* CuHfMgRu [F-43m, no. 216]: rSCAN average volume per atom 15.9 Å^3/atom
* ordered Hf1.5Ti0.5Pd [P4mm, no. 99]: DFT (PBEsol) lowest ω_opt(Γ) (< 0 if imaginary) 66.24 cm-1
* ordered Mg0.5Zn0.5GeO3 [C2/c, no. 15]: r2SCAN+D3(BJ) (remark: doubtful: it includes the strain energy of another functional's geometry) formation energy from the elements -2.08 eV per atom
* AuIn3Pd2 [P4/mmm, no. 123]: rVV10 average volume per atom 19.6 Å^3/atom
* α-PbO2-type GeO2, +1.5% isotropic strain within the (001) plane: DFT (PBEsol) strain-induced change in total energy 5.382 meV atom⁻¹, ⟨σ∥⟩ (tension positive) 6.052 GPa
* CaO3 [Aea2], +1.5% biaxial strain in the (001) plane, other dimensions held: DFT (PBEsol) lowest ω_opt(Γ) (< 0 if imaginary) 88.77 cm-1, direction-averaged optical dielectric constant 3.238, zero-frequency electronic refractive index (directional average) 1.800
* ordered K1.5Na0.5Mo0.5W0.5O4 [P3m1, no. 156], -0.5% [11-20] uniaxial strain: r2SCAN+D3(BJ)-ATM calculated minimum direct band gap 5.041 eV
* ordered In0.75Al0.25P0.5As0.5 [P3m1, no. 156]: GFN1-xTB (tight binding) (remark: without LO-TO splitting) highest-frequency Γ mode without LO–TO splitting 363 cm-1
* AuIn2Sc3 [P4/mmm, no. 123]: PET-OMat-S (machine-learned potential) lowest ω_opt(Γ) (< 0 if imaginary) 57.49 cm-1
* Cl4Pd [I4_1md, no. 109]: r2SCAN+SOC average volume per atom 22.9 Å^3/atom
* InAl4P5 [R3m]: Hartree-Fock calculated minimum direct band gap 8.559 eV
* AgAuBaMg2 [I4mm, no. 107]: DFT (PBEsol) electronic DOS in a window of about ±0.2 eV centered on the Fermi energy 0.501 states/eV per atom, GH 17.02 GPa, VRH-averaged elastic modulus E 45.47 GPa, elastic modulus C11 60.95 GPa, elastic modulus C12 35.85 GPa, elastic modulus C13 38.54 GPa
* MgPb4S5 [R-3m, no. 166], P = 2 GPa: PET-MAD-S 1.6 (machine-learned potential) average volume per atom 24.1 Å^3/atom
* ordered AgInSe1.5Te0.5 [C2, no. 5]: PET-OMAD-S+D3(BJ) (machine-learned potential) average volume per atom 27.6 Å^3/atom
* B6HfTi2 [P6/mmm, no. 191]: MS2 electronic DOS in a window of about ±0.2 eV centered on the Fermi energy 0.125 states/eV per atom
* RuMnTe4 [P2/m]: PBEsol+DMFT long-time d-shell moment in the paramagnet (maximum over sites) 3.323 Bohr magnetons, maximum instantaneous local moment of a d shell 3.516 Bohr magnetons
* Ga3Ge4Pt4Zn [P-43m, no. 215]: MACE-MPA-0 (machine-learned potential) average volume per atom 18.0 Å^3/atom
* BaCdIn3 [I4mm, no. 107]: PET-OMAD-S (machine-learned potential) formation energy from the elements -0.39 eV per atom
* CuLaMg [P4/nmm, no. 129]: DFT (PBEsol) electronic DOS in a window of about ±0.2 eV centered on the Fermi energy 0.761 states/eV per atom, GH 13.01 GPa, VRH-averaged elastic modulus E 35.73 GPa, elastic modulus C11 57.47 GPa, elastic modulus C12 48.00 GPa, elastic modulus C13 38.34 GPa
* Rh7Ga [Fm-3m]: HSE06 hybrid DFT lowest ω_opt(Γ) (< 0 if imaginary) 124.1 cm-1
* InP [P4_2/mnm, no. 136]: DFT (PBEsol) (remark: without LO-TO splitting) highest-frequency Γ mode without LO–TO splitting 341 cm-1; vs experiment: InP (zinc blende (B3), F-43m): highest zone-centre phonon 306.9 cm⁻¹ (confocal micro-Raman)
* CdHg2Te3 [Cmc2_1, no. 36]: HSE06 hybrid DFT calculated VBM–CBM gap 0.48 eV
* MoNb2O8 [P1, no. 1], +1.6% isotropic strain within the (001) plane: SevenNet-l3i5 (machine-learned potential) strain-induced change in total energy 3.884 meV atom⁻¹, ⟨σ∥⟩ (tension positive) 2.510 GPa
* L12 TiIr3 [Pm-3m]: DFT-LDA electronic DOS in a window of about ±0.4 eV centered on the Fermi energy 0.700 states/eV per atom